Computed values

DFT-PBEsol run on CuAl [P63/mmc] finished: ab-plane electron-phonon resistivity at 300 K = 9.036 μΩ·cm, phonon-limited electrical resistivity ρc at 300 K = 8.881 μΩ·cm, electron-phonon coupling parameter = 0.375, electron MFP at 300 K = 12.08 nm; vs lab value: CuAl (C2/m): resistivity 8.7 μΩ cm (295 K)
DFT-PBEsol run on trigonal ZrHf2C3 [P-3m1] finished: ab-plane electron-phonon resistivity at 300 K = 14.88 μΩ·cm, phonon-limited electrical resistivity ρc at 300 K = 14.70 μΩ·cm, electron-phonon coupling parameter = 0.185, electron MFP at 300 K = 22.92 nm
DFT-PBEsol run on tetragonal Hf2Si [I4/mcm], cell parameters taken from Hf2Ge finished: ab-plane electron-phonon resistivity at 300 K = 38.43 μΩ·cm, phonon-limited electrical resistivity ρc at 300 K = 15.54 μΩ·cm, electron-phonon coupling parameter = 0.299, electron MFP at 300 K = 8.184 nm
DFT-r2SCAN run on trigonal WHfC [P3m1] (remark: doubtful) finished: ab-plane electron-phonon resistivity at 300 K = 89.78 μΩ·cm, phonon-limited electrical resistivity ρc at 300 K = 91.45 μΩ·cm, electron-phonon coupling parameter = 0.203, electron MFP at 300 K = 6.770 nm
DFT-PBEsol run on rutile-type RuO2, at p = 3 GPa finished: ab-plane electron-phonon resistivity at 300 K = 37.81 μΩ·cm, phonon-limited electrical resistivity ρc at 300 K = 39.52 μΩ·cm, electron-phonon coupling parameter = 0.897, electron MFP at 300 K = 4.405 nm; vs lab value: RuO2 (P42/mnm) at ambient pressure: resistivity 35.2 μΩ cm (295 K), resistivity 36 μΩ cm (along c, 295 K, AC four-probe)
DFT-PBEsol run on tetragonal VZrSi2 [P4/mmm] (remark: doubtful) finished: ab-plane electron-phonon resistivity at 300 K = 110.9 μΩ·cm, phonon-limited electrical resistivity ρc at 300 K = 82.53 μΩ·cm, electron-phonon coupling parameter = 1.175, electron MFP at 300 K = 1.814 nm
DFT-r2SCAN run on trigonal WZrN [P3m1] finished: ab-plane electron-phonon resistivity at 300 K = 27.39 μΩ·cm, phonon-limited electrical resistivity ρc at 300 K = 20.03 μΩ·cm, electron-phonon coupling parameter = 0.556, electron MFP at 300 K = 5.554 nm
DFT-r2SCAN run on cubic Ta [Im-3m], (001) biaxial strain, ε = +2% finished: ab-plane electron-phonon resistivity at 300 K = 16.70 μΩ·cm, phonon-limited electrical resistivity ρc at 300 K = 15.21 μΩ·cm, electron-phonon coupling parameter = 1.087, electron MFP at 300 K = 3.096 nm; vs lab value: unstrained Ta (Im-3m): resistivity 12.45 μΩ cm (293 K), electron–phonon coupling constant 0.7 (tunnelling); unstrained Ta (bcc, Im-3m): resistivity 12.5 μΩ cm (298 K)
DFT-PBEsol run on kotulskite (PdTe), (0001) biaxial strain, ε = -0.75% finished: ab-plane electron-phonon resistivity at 300 K = 26.21 μΩ·cm, phonon-limited electrical resistivity ρc at 300 K = 16.87 μΩ·cm, electron-phonon coupling parameter = 0.637, electron MFP at 300 K = 5.594 nm; vs lab value: unstrained PdTe (NiAs-type hexagonal, P63/mmc): resistivity 61.7 μΩ cm (single crystal, 300 K, four-probe resistivity); unstrained PdTe (P63/mmc): electron–phonon coupling constant 0.7 (polycrystal, by McMillan's formula, McMillan formula from Tc and a Debye temperature of 200 K)
DFT-r2SCAN run on AlB2-type YB2 [P6/mmm], at p = 3 GPa finished: ab-plane electron-phonon resistivity at 300 K = 13.45 μΩ·cm, phonon-limited electrical resistivity ρc at 300 K = 15.13 μΩ·cm, electron-phonon coupling parameter = 0.407, electron MFP at 300 K = 10.12 nm; vs lab value: YB2 (P6/mmm) at ambient pressure: resistivity 39 μΩ cm (single crystal, in the basal plane, 293 K), resistivity 39 μΩ cm (300 K)
DFT-PBEsol run on trigonal TiWHfC3 [P3m1], cell parameters taken from HfWVC3 finished: ab-plane electron-phonon resistivity at 300 K = 52.17 μΩ·cm, phonon-limited electrical resistivity ρc at 300 K = 41.70 μΩ·cm, electron-phonon coupling parameter = 0.951, electron MFP at 300 K = 4.193 nm
DFT-r2SCAN run on LaZn5 [P6/mmm] finished: ab-plane electron-phonon resistivity at 300 K = 37.77 μΩ·cm, phonon-limited electrical resistivity ρc at 300 K = 22.39 μΩ·cm, electron-phonon coupling parameter = 0.546, electron MFP at 300 K = 6.331 nm